DFT results

compound  space group  case  expt.  theory  result
PbMgSnHgTe4  P2/m, #10  -  -  PBEsol  formation energy -0.3 eV per atom
La2Hf2O7 (lanthanum hafnium oxide)  C2/m, #12  -  La2Hf2O7 (Fd-3m): band gap = 5.6 eV (film, photoconductivity)  TM  computed band gap 3.8 eV
Sr4N2HI  R-3m, #166  -  -  optB88-vdW  lowest optical phonon at the zone centre (negative if imaginary) 46.25 cm⁻¹
Ti4Al  I4/m, #87  -  -  r2SCAN-L  density of states within about 0.2 eV of the Fermi level 1.294 states/eV per atom
FeCr2SnO6  R3, #146  -  -  AM05  magnetic moment 0.2 μB per atom
Cu2ZnSnS4 (copper zinc tin sulfide)  I-4, #82  under uniaxial strain of -1.5% in the [001] direction  -  r2SCAN  computed smallest direct gap 0.460 eV
BeGePAs  I212121  -  -  r2SCAN  volume 19 Å³ per atom
LuCoIn5  P4/mmm, #123  -  -  MACE-MPA-0 (machine-learned potential)  volume 22 Å³ per atom
D022 TaNi3  -  (100) plane strained biaxially by +2.4%, remaining dimensions unchanged  -  r2SCAN  lowest optical phonon at the zone centre (negative if imaginary) 148.5 cm⁻¹
NiGe  P4/nmm  -  NiGe (Pnma): volume = 13.40 Å³/atom (diffraction)  r2SCAN+rVV10  volume 13 Å³ per atom
Sn3Se4Te2  P-3m1, #164  under uniaxial strain of -0.8% in the [11-20] direction  -  r2SCAN+D3(BJ)  mean transverse strain 0.284 %
Rb2SiH6  Fm-3m, #225  -  -  AM05  electron effective mass 0.44 electron masses